[DFT-PBE] HfTiGe2Te8, sheet: lattice parameter a = 3.972 Å, cell parameter along the b axis = 11.00 Å, mean NN distance = 2.741 Å, thickness excluding van der Waals radii = 7.316 Å, mean Ge–neighbor distance (4 nearest neighbors) = 2.737 Å
[DFT-r2SCAN] Mg2Ge2C2SeS in Fmm2: mean Se–neighbor distance (4 nearest neighbors) = 2.515 Å
[PBE+D4] In3GaTe2Se2 in P3m1, Si substituting for In (next to 1 Ga and 3 Te), 8.33% Si: calculated E_LUMO − E_HOMO = 0.000 eV
[DFT (LDA)] TaSnS4 in P2/m: atomic volume = 21 Å^3/atom
[DFT-PBE] ordered NbAs0.25P0.75 in Pmm2, point defect Te_As, 1 in 4: lattice parameter a = 3.374 Å, cell parameter along the b axis = 3.401 Å, c = 11.58 Å, mean dopant-site bond length (CN = 6) = 2.704 Å, volume change per atom = 1.336 %
[DFT (LDA)] pyrite-type palladium diselenide, (010) slab, 12.5 Å film: mean NN distance = 2.452 Å, slab thickness between the outermost nuclei = 10.74 Å, smallest interatomic separation = 2.404 Å
[MACE-MPA-0 (machine-learned potential)] cubic diamond (carbon): atomic volume = 6 Å^3/atom [lab value: volume = 5.67 Å³/atom (283 K, diffraction)]
[PBE0@PBE] 4H-gallium(II) selenide, freestanding sheet, 4 layers: calculated electronic band gap = 2.4 eV [lab value: GaSe (P63mc): band gap = 2.3 eV (film, 3 layers, 77 K, scanning tunnelling spectroscopy)]
[DFT-PBE] MgHgZnS3 in P3m1, (11-20) slab, 6.0 Å film: surface energy γ = 0.5 J/m²
[PET-OMat-S+D3(BJ) (machine-learned potential)] SrAlInS4 in Ama2: bulk modulus B = 38 GPa
[SevenNet-0 (machine-learned potential)] Sc6Ga2BAl3N12 in P31m: atomic volume = 12 Å^3/atom
[DFT-PBE] SnIrO4 in I41md, (110) slab, 4.6 Å film: vacuum work function = 5.9 eV
[DFT-PBEsol] MoH in P42/mmc, F substituting for H, 12.5% F: mean density of states in a window of roughly ±0.4 eV centred on E_F = 0.470 states/eV per atom
[SevenNet-l3i5 (machine-learned potential)] ordered Sn0.5Ge0.5O2 in I41md: atomic volume = 11 Å^3/atom
[DFT-PBEsol] A-type lanthanum(III) oxide, (11-20) slab, 5.9 Å film: ionization potential (IP) = 3.7 eV
[DFT (LDA)] cubic lead difluoride, (111) slab, 10.4 Å film (remark: doubtful: it includes the strain energy of another functional's geometry): surface energy γ = 0.3 J/m²
[r²SCAN+rVV10] TaVN2 in Amm2: mean density of states in a window of roughly ±0.4 eV centred on E_F = 0.120 states/eV per atom
[DFT (LDA)] 2H-WSSe in P63mc, freestanding sheet, 2 layers (remark: doubtful): ionization potential (IP) = 4.6 eV
[PET-OMAD-S (machine-learned potential)] PtIrSi2 in Pmn21, (100) slab, 3.5 Å film: surface energy γ = 1.6 J/m²
[DFT-PBEsol] TaNbO5 in P2/m, point defect N_O (site 6 of 6), 10% N (remark: doubtful): total magnetic moment per cell = 0.143 Bohr magnetons, maximum local spin moment = 0.106 Bohr magnetons
[DFT-PBE] zirconium oxide in P42/nmc, (100) slab, 7.2 Å film: ionization potential (IP) = 6.0 eV
[DFT-PBE] Zr2VSe6, sheet: mean NN distance = 2.610 Å, thickness excluding van der Waals radii = 3.264 Å, lattice parameter a = 3.668 Å, cell parameter along the b axis = 18.99 Å, mean Zr–neighbor distance (6 nearest neighbors) = 2.685 Å
[SevenNet-0 (machine-learned potential)] MgCd2Hg2S2Te3 in Cm: heat of formation = -0.5 eV per atom
[DFT-PBE] titanium in Fm-3m, point defect Ta_Ti, 1 in 27: mean density of states in a window of roughly ±0.4 eV centred on E_F = 1.689 states/eV per atom